When the neutral iodine self-interstitial in CsGeO$_{6}$I (P312) (27-atom cell) is calculated with DFT-HSE06, the calculated widest band gap in the vicinity of the Fermi level is 2.419 eV and the calculated energy gap between occupied and unoccupied states is 0.000 eV. When silicon on the arsenic site in AlGa$_{7}$P$_{6}$As$_{2}$ (Cmm2) (1 in 4) is calculated with HISS, the calculated widest band gap in the vicinity of the Fermi level is 1.473 eV, the calculated energy gap between occupied and unoccupied states is 0.000 eV and the maximum site-projected spin moment is 0.234 μ_B. When Cl substituting for F in K2TlGaF6 (R-3) (1 in 18) is calculated with SG4, the calculated widest band gap in the vicinity of the Fermi level is 4.790 eV and the calculated energy gap between occupied and unoccupied states is 4.790 eV. When TaBiBa2O6 (R-3) is measured, the band gap is 3.2 eV (film, 40 nm, optical absorption). When arsenic on the bismuth site in monoclinic TaBiBa$_{2}$O$_{6}$ (1 in 4) is calculated with DFT (LDA), the calculated widest band gap in the vicinity of the Fermi level is 2.887 eV and the calculated energy gap between occupied and unoccupied states is 2.887 eV. When a neutral francium-site vacancy in PtFr$_{2}$Te$_{2}$ (Immm) (35-atom cell) is calculated with DFT-PBEsol, the calculated widest band gap in the vicinity of the Fermi level is 0.803 eV and the calculated energy gap between occupied and unoccupied states is 0.000 eV. We ran DFT-r2SCAN on a neutral nitrogen-site vacancy (site 4 of 5) in In$_{2}$B$_{3}$N$_{5}$ (Cm) (30-atom cell) and found that its calculated widest band gap in the vicinity of the Fermi level is 0.388 eV and its calculated energy gap between occupied and unoccupied states is 0.000 eV. When gallium on the silicon site in Zn$_{2}$Si$_{2}$PAs$_{3}$ (C2) (1 in 12) is calculated with DFT-HSE06, the calculated widest band gap in the vicinity of the Fermi level is 1.725 eV and the calculated energy gap between occupied and unoccupied states is 0.000 eV. When a neutral Ag-on-Cl antisite (site 2 of 2) in Ag2PbSnCl6 (R3) (30-atom cell) is calculated with DFT (LDA), the calculated widest band gap in the vicinity of the Fermi level is 1.560 eV and the calculated energy gap between occupied and unoccupied states is 1.560 eV. When sulfur on the iodine site in a sheet of TlCaTeI (1 in 9) is calculated with DFT-HSE06, the calculated widest band gap in the vicinity of the Fermi level is 2.211 eV, the calculated energy gap between occupied and unoccupied states is 0.700 eV, the net μ$_{spin}$ per cell is 1 μ_B and the maximum site-projected spin moment is 0.587 μ_B. We ran DD-r2SCANH on a neutral copper interstitial in AsNbO$_{4}$ (P$\bar{1}$) (36-atom cell) and found that its calculated widest band gap in the vicinity of the Fermi level is 2.647 eV, its calculated energy gap between occupied and unoccupied states is 0.569 eV, its net μ$_{spin}$ per cell is 1 μ_B and its maximum site-projected spin moment is 0.220 μ_B. Experiment gives undoped GaS (P63/mmc) a band gap of 2.5 eV. When zinc on the sulfur site in β-GaS (1 in 16) is calculated with DFT-HSE06, the calculated widest band gap in the vicinity of the Fermi level is 0.327 eV and the calculated energy gap between occupied and unoccupied states is 0.000 eV. As measured, undoped MoMgO4 (C2/m) has a band gap of 4.97 eV (single crystal, optical absorption edge). When silicon on the magnesium site (site 2 of 2) in β-MoMgO$_{4}$ (C2/m) (1 in 4) is calculated with MVS, the calculated widest band gap in the vicinity of the Fermi level is 2.867 eV and the calculated energy gap between occupied and unoccupied states is 0.000 eV. When TiHfGe$_{2}$O$_{8}$ (Imm2) is calculated with DFT-HSE06, the calculated widest band gap in the vicinity of the Fermi level is 3.466 eV and the calculated energy gap between occupied and unoccupied states is 3.466 eV. We ran HISS on a neutral scandium antisite on the vanadium site in Cr$_{2}$VScO$_{6}$ (R3) (40-atom cell) and found that its calculated widest band gap in the vicinity of the Fermi level is 4.303 eV, its calculated energy gap between occupied and unoccupied states is 4.303 eV, its net μ$_{spin}$ per cell is 18 μ_B and its maximum site-projected spin moment is 2.612 μ_B. In the lab, CdS (phase not stated) shows a band gap of 2.4 eV (bulk crystal). We ran DFT-HSE06 on CdS (R3m) and found that its calculated widest band gap in the vicinity of the Fermi level is 2.135 eV and its calculated energy gap between occupied and unoccupied states is 2.135 eV. Measurements on undoped GeS2 (amorphous) find an optical gap of 3.15 eV. When iridium on the germanium site (site 1 of 2) in GeS$_{2}$ (Fdd2) (16.7% Ir) is calculated with DFT-HSE06, the calculated widest band gap in the vicinity of the Fermi level is 1.267 eV, the calculated energy gap between occupied and unoccupied states is 1.267 eV, the net μ$_{spin}$ per cell is 1 μ_B and the maximum site-projected spin moment is 0.417 μ_B.